DFT results

Q: What does DFT (r2SCAN) give for monoclinic KVP2S7 (space group C2, no. 5)?
A: The theoretical density is 2.34 g/cm3, the energy above the lowest-energy combination of other phases is -26 meV atom⁻¹ and the cohesion energy is 3.75 eV/atom.

Task: estimate the DFT (r2SCAN) result for tetragonal PaPtSi (space group I41md, no. 109).
Answer: largest site-resolved magnetic moment 0.24 Bohr magnetons, magnetisation μ0M 0.07 T, abs(P(EF)) 21 % and E(lowest non-FM order) − E(FM) 1.8 meV per magnetic atom

Q: What does DFT (r2SCAN) give for orthorhombic YNi4Ga (space group Cmmm, no. 65)?
A: The average volume per atom is 14 A^3/atom.

Task: estimate the r2SCAN+rVV10 result for trigonal Mn2PN3 (space group P31, no. 144).
Answer: theoretical density 4.48 g/cm3 and cohesion energy 4.71 eV/atom

Task: estimate the the learned potential PET-MAD, at its own relaxed structure and not DFT's result for hexagonal Ba3Ac2Si3 (space group P63/mcm, no. 193).
Answer: volume after relaxation with a machine learning potential 35.97 A^3/atom, MLIP formation energy (MLIP-relaxed structures) -0.395 eV/atom and energy relative to competing phases from a machine-learning potential at its own optimized geometries 129 meV atom⁻¹

Q: What does DFT (PBE) give for rhombohedral SmAlO3?
A: The shear modulus of elasticity is 119 GPa and the Young's modulus is 294 GPa.
As measured, SmAlO3 (perovskite, Pnma) has a shear modulus of 123 GPa (isotropic aggregate).

Task: estimate the DFT (r2SCAN) result for trigonal KEuPt2P2 (space group P-3m1, no. 164).
Answer: average volume per atom 22 A^3/atom

Q: What does DFT (r2SCAN) give for Zn2MnPCl3 (space group Pmm2)?
A: The net spin moment is 0.0 Bohr magnetons per atom.

Q: What does DFT (PBE) give for tetragonal HfCo4Ge2 (space group P42/mnm, no. 136)?
A: The average volume per atom is 13 A^3/atom.

Q: What does DFT (r2SCAN) give for tetragonal TlInTe2 (space group I4/mcm, no. 140)?
A: The net spin moment is 0.0 Bohr magnetons per atom.

Q: What does r2SCAN+rVV10 give for trigonal CdThBr6 (space group P-31c, no. 163)?
A: The average volume per atom is 34 A^3/atom.

Q: What does r2SCAN+rVV10 give for Cs2LiBiF6 (space group Fm-3m)?
A: The incompressibility is 42 GPa.

Q: What does hybrid DFT (HSE06) give for Rb2AgScCl6 (space group Fm-3m)?
A: The calculated smallest direct band-gap energy Eg,dir is 4.82 eV.

Q: What does r2SCAN+rVV10 give for rhombohedral LuCr3Se6 (space group R-3, no. 148)?
A: The average volume per atom is 22 A^3/atom.

Q: What does G0W0 from r2SCAN give for hexagonal LaAcCl6 (space group P-6, no. 174)?
A: The calculated direct–fundamental quasiparticle gap difference (G₀W₀, electron–hole interaction neglected) is 0.00 eV.

Q: What does DFT (r2SCAN) give for orthorhombic CaNb2O4 (space group Pnnm, no. 58)?
A: The average volume per atom is 13 A^3/atom.
In the lab, CaNb2O4 (Pbcm) shows a volume of 12.55 Å³/atom (diffraction).

Task: estimate the DFT (r2SCAN) result for cubic LaPd3S4 (space group Pm-3n, no. 223).
Answer: heat of formation -1.1 eV/atom

Q: What does DFT (r2SCAN) give for hexagonal RbBaTl4 (space group P6/mmm, no. 191)?
A: The theoretical density is 7.64 g/cm3, the energy above the lowest-energy combination of other phases is 26 meV atom⁻¹, the cohesion energy is 2.16 eV/atom and the density of states at the Fermi energy is 0.41 per eV per atom.

Task: estimate the r2SCAN+rVV10 result for monoclinic CuTe2F (space group P21, no. 4).
Answer: calculated VBM–CBM gap 0.5 eV

Task: estimate the hybrid DFT (HSE06) result for triclinic Cs3SbS2F4 (space group P1, no. 1).
Answer: calculated VBM–CBM gap 2.5 eV

Task: estimate the r2SCAN+rVV10 result for orthorhombic BaCa2Br6 (space group Pnma, no. 62).
Answer: average volume per atom 34 A^3/atom

Task: estimate the DFT (r2SCAN) result for tetragonal Ca3Zn7Si5 (space group I4mm, no. 107).
Answer: average volume per atom 18 A^3/atom

Task: estimate the DFT (PBE) result for TbCo2B2 (space group I4/mmm) (remark: 4f moments left out).
Answer: net spin moment 0.0 Bohr magnetons per atom

Q: What does hybrid DFT (HSE06) give for monoclinic BaCl2·2H2O (space group C2/c, no. 15)?
A: The calculated smallest direct band-gap energy Eg,dir is 6.66 eV.

Q: What does r2SCAN+rVV10 give for orthorhombic Ca2Y2S5 (space group Amm2, no. 38)?
A: The theoretical density is 3.25 g/cm3, the energy above the lowest-energy combination of other phases is 52 meV atom⁻¹ and the cohesion energy is 5.57 eV/atom.

Task: estimate the PET-OMat, harmonic (on a structure that the potential relaxed and DFT didn't) result for tetragonal Mn3Ni4Be2Tl (space group I4/mmm, no. 139).
Answer: lowest zone-center optical phonon frequency (MLIP, imaginary shown as negative) 22 1/cm, highest Γ-point phonon frequency without LO-TO splitting (machine-learning potential) 505 1/cm, lowest phonon frequency at cell-doubling wavevectors from a machine-learning potential (negative if imaginary) 4 1/cm, imaginary soft-mode frequency from an ML potential (most negative value, 0 if none) 0 1/cm, maximum phonon frequency (machine-learning potential) 505 1/cm and average phonon frequency from a machine-learning interatomic potential 235 1/cm

Task: estimate the r2SCAN+rVV10 result for hexagonal MnCoSi.
Answer: average volume per atom 12 A^3/atom
As measured, MnCoSi (Pnma) has a volume of 12.34 Å³/atom (diffraction).

Q: What does r2SCAN+rVV10 give for tetragonal HgCdTe2 (space group P-4m2, no. 115)?
A: The incompressibility is 43 GPa.

Q: What does DFT (PBE) give for trigonal Sm2Rh11 (space group P-3m1, no. 164) (remark: 4f moments left out)?
A: The net spin moment is 0.0 Bohr magnetons per atom.

Task: estimate the r2SCAN+rVV10 result for orthorhombic ScHCl2 (space group Immm, no. 71).
Answer: theoretical density 2.33 g/cm3, energy above the lowest-energy combination of other phases 126 meV atom⁻¹ and cohesion energy 4.07 eV/atom

Task: estimate the DFT (PBE) result for rhombohedral VN (space group R-3m, no. 166).
Answer: net spin moment 0.0 Bohr magnetons per atom

Q: What does HSEsol give for defect chalcopyrite CdAl2Te4 (space group I-4)?
A: The net spin moment is 0.0 Bohr magnetons per atom.